[DFT-PBEsol] W3Mo3PtAg [Pmmm]: ΔEf = 0.19 eV per atom
[DFT (LDA)] ordered PbS0.25Se0.75 [Pmm2] (remark: doubtful): ΔEf = -0.53 eV per atom
[PET-OMat-S+D3(BJ) (machine-learned potential)] Sn3N4 [P31c]: ΔEf = 0.16 eV per atom
[revPBE] ZnAl2O4 spinel [Fd-3m] (remark: doubtful: it includes the strain energy of another functional's geometry): ΔEf = -2.45 eV per atom; vs experimental value: formation enthalpy -2071 kJ/mol (298 K)
[SevenNet-l3i5 (machine-learned potential)] ScSbTe3, ultrathin sheet: ΔEf = -0.66 eV per atom
[SevenNet-l3i5 (machine-learned potential)] perovskite CaPdH3 [Pm-3m]: ΔEf = -0.51 eV per atom
[DFT-PBEsol] HfZr2O6 [I4/mmm]: ΔEf = -3.55 eV per atom
[DFT-PBEsol] CrFeCo6Si8 [R3]: ΔEf = -0.63 eV per atom
[SevenNet-0 (machine-learned potential)] RuCu9Al2 [P-3m1]: ΔEf = -0.01 eV per atom
[DFT-PBE] SrCaS2 [R-3m]: ΔEf = -2.29 eV per atom
[PBEsol+D3] orthorhombic SiSe2 [Ibam]: ΔEf = -0.38 eV per atom; vs experimental value: formation enthalpy -180 kJ/mol (298 K, thermochemical tables)
[DFT-PBEsol] CuGaO2 [R3m]: ΔEf = -1.09 eV per atom
[DFT-r2SCAN] orthorhombic CoSb2 (remark: doubtful: it includes the strain energy of another functional's geometry): ΔEf = -0.10 eV per atom; vs experimental value: CoSb2 (P21/c): formation enthalpy -54 kJ/mol (298 K)
[DFT (LDA)] WMo2VS8 [P-6m2] (remark: doubtful: it includes the strain energy of another functional's geometry): ΔEf = -1.26 eV per atom
[MACE-MPA-0 (machine-learned potential)] Nb2Cd3P4 [P-43m]: ΔEf = -0.08 eV per atom
[DFT-PBE] TiNbO4 [Pca2_1]: ΔEf = -2.80 eV per atom
[WC] WAs [I4_1md] (remark: doubtful: it includes the strain energy of another functional's geometry): ΔEf = 0.14 eV per atom
[SevenNet-l3i5+D3(BJ) (machine-learned potential)] Sb2Se3 [Pnma]: ΔEf = -0.28 eV per atom; vs experimental value: formation enthalpy -30.5 kcal/mol (298 K, high-temperature calorimetry)
[DFT-PBE] BaNi2Sn2 [P2_1/m]: ΔEf = -0.38 eV per atom
[optB88-vdW] CoPdNiSi6 [Imm2]: ΔEf = -0.23 eV per atom
[DFT-PBEsol] MnNi2Sb [P4_2/mmc] (remark: not the ground state; doubtful: it includes the strain energy of another functional's geometry): ΔEf = 0.10 eV per atom
[PET-OMat-S (machine-learned potential)] BaH2 [Pnma]: ΔEf = -0.52 eV per atom; vs experimental value: formation enthalpy -171.2 kJ/mol, or -0.5915 eV/atom (298 K)
[SCAN] V2HfCN2 [I4/mmm] (remark: doubtful: it includes the strain energy of another functional's geometry): ΔEf = -1.05 eV per atom
[DFT (LDA)] Ti2SiGe [C2/m]: ΔEf = -0.55 eV per atom
[PBE+D3] AlB5P6 [Amm2]: ΔEf = 0.07 eV per atom
[PET-MAD-S 1.6 (machine-learned potential)] TiMo2NbSi4 [Pmm2]: ΔEf = -0.30 eV per atom
[MACE-MPA-0 (machine-learned potential)] B2NSb [P-6m2] (remark: doubtful: it includes the strain energy of another functional's geometry): ΔEf = 1.67 eV per atom
[DFT-r2SCAN] K4TiCO6 [C2]: ΔEf = -2.14 eV per atom
[DFT-PBEsol] Hf8Al4CN3 [P-3m1]: ΔEf = -1.09 eV per atom
[DFT-PBE] ordered CdSe0.25Te0.75 [P-4m2]: ΔEf = -0.49 eV per atom
[rSCAN] ordered GaP0.2Sb0.8 [R3m] (remark: doubtful: it includes the strain energy of another functional's geometry): ΔEf = -0.23 eV per atom
[MACE-MPA-0 (machine-learned potential)] LaEuRu4Al6 [P6/mmm]: ΔEf = -0.49 eV per atom